First-principles data

crystal & symmetry & system & experimental value & theory & remark & volume [Å³ per atom] \\
\hline
MgZn5O6 & P3m1 & - & - & rigid-ion Morse (force field) & - & 12 \\
Sb$_{2}$TaOsO$_{8}$ & I$\bar{4}$, No. 82 & - & - & SevenNet-0 (machine-learned potential) & - & 13 \\
Co$_{3}$PtSi$_{8}$ & Cmmm, No. 65 & 4 GPa & - & GGA-PBE & - & 13 \\
Cd$_{6}$S$_{5}$Se & P3m1, No. 156 & - & - & Stillinger-Weber (force field) & - & 25 \\
CrNbSe$_{4}$ & Cmmm, No. 65 & - & - & GGA-PBEsol & - & 21 \\
K$_{2}$TaNbO$_{6}$ & P4mm, No. 99 & -0.75% strain applied along the [100] axis & - & PET-MAD-S 1.6 (machine-learned potential) & - & 13 \\
ordered Hf$_{0.5}$Ti$_{0.5}$Se$_{2}$ & P2$_{1}$/m, No. 11 & ordered, space group P21/m, 25% unlike pairs & - & SevenNet-0 (machine-learned potential) & - & 22 \\
MgCd$_{3}$Zn$_{4}$O$_{8}$ & P3m1, No. 156 & under biaxial strain of +0.75% in the (0001) plane & - & GGA-PBE & - & 14 \\
GeSiO4 & I-4 & - & - & GGA-PBEsol & - & 15 \\
antimony telluride & C2/c, No. 15 & 2 GPa & Sb2Te3 (R-3m) at ambient pressure: volume = 31.97 Å³/atom (302 K, diffraction) & PBE+D3(BJ) & - & 28 \\
Pb$_{2}$TiSnO$_{6}$ & P4/mmm, No. 123 & - & - & SevenNet-l3i5 (machine-learned potential) & - & 13 \\
InB$_{3}$N$_{2}$As$_{2}$ & Pmm2, No. 25 & - & - & DFT-LDA & - & 14 \\
ZrNb$_{4}$N$_{5}$ & Immm, No. 71 & - & - & PET-MAD-S 1.6 (machine-learned potential) & - & 11 \\
TiNb2TaC4 & P2/m & +1.5% uniaxial strain along [100] & - & GGA-PBE & - & 11 \\
FeCoNi & Imm2, No. 44 & +1% strain applied along the [010] axis & - & GGA-PBEsol & - & 11 \\
SrAl$_{2}$ZrO$_{6}$ & R32, No. 155 & 16 GPa & - & rigid-ion Morse (force field) & - & 10 \\
CdHgZn2Se4 & P3m1 & P3m1 order with 40% unlike pairs & - & GGA-PBEsol & - & 25 \\
ZrNbN$_{2}$ & P$\bar{6}$m2, No. 187 & - & - & GGA-PBEsol & - & 13 \\
wurtzite AlN & P63mc & - & volume = 10.43 Å³/atom (diffraction) & rev-vdW-DF2 & - & 11 \\
rhombohedral LaAlO3 & R-3c & +2.4% uniaxial strain along [1-100] & unstrained LaAlO3 (R-3c): volume = 10.85 Å³/atom (diffraction) & GGA-PBE & - & 11 \\
Ni$_{2}$PdIn$_{3}$ & Cmmm, No. 65 & under biaxial strain of +3% in the (001) plane & - & GGA-PBEsol & - & 19 \\
BiInS$_{2}$Te & Imm2, No. 44 & - & - & r²SCAN & - & 36 \\
CdHgZnTe3 & Imm2 & -3% biaxial strain in the (001) plane & - & CHGNet 0.3.0 (machine-learned potential) & - & 34 \\
orthorhombic Bi2Se3 & Pnma & - & volume = 28.11 Å³/atom (diffraction) & GFN1-xTB (tight binding) & doubtful: it relaxed to a cell whose proportions differ from the given one's by over 8% & 25 \\
ordered Mg$_{0.5}$Zn$_{0.5}$O & P3m1, No. 156 & -1% strain applied along the [1$\bar{1}$00] axis & - & PET-OMAD-S (machine-learned potential) & - & 12 \\
diamond-cubic germanium & Fd$\bar{3}$m, No. 227 & - & volume = 22.64 Å³/atom (298 K, diffraction) & r²SCAN & - & 23 \\
ordered Sn$_{0.5}$Si$_{0.5}$O$_{2}$ & P2$_{1}$, No. 4 & +1.2% strain applied along the [100] axis & - & MACE-MPA-0 (machine-learned potential) & - & 16 \\
NiHg$_{4}$ & Im$\bar{3}$m, No. 229 & - & - & r2SCAN+rVV10 & - & 22 \\
NiPd & Pm-3m & at 1.5 GPa & - & GGA-PBE & - & 13 \\
HgAs$_{2}$O$_{6}$ & P$\bar{3}$1m, No. 162 & under biaxial strain of +1.5% in the (0001) plane & unstrained HgAs2O6 (P-31m): volume = 11.28 Å³/atom (293 K, diffraction) & PET-OMat-S (machine-learned potential) & - & 12 \\
lithium fluoride & F$\bar{4}$3m, No. 216 & - & LiF (Fm-3m): volume = 8.17 Å³/atom (diffraction) & r2SCAN+D3(BJ) & - & 10 \\
BiFe$_{2}$AlO$_{6}$ & R3, No. 146 & under biaxial strain of -3% in the (0001) plane & - & GGA-PBE & - & 11 \\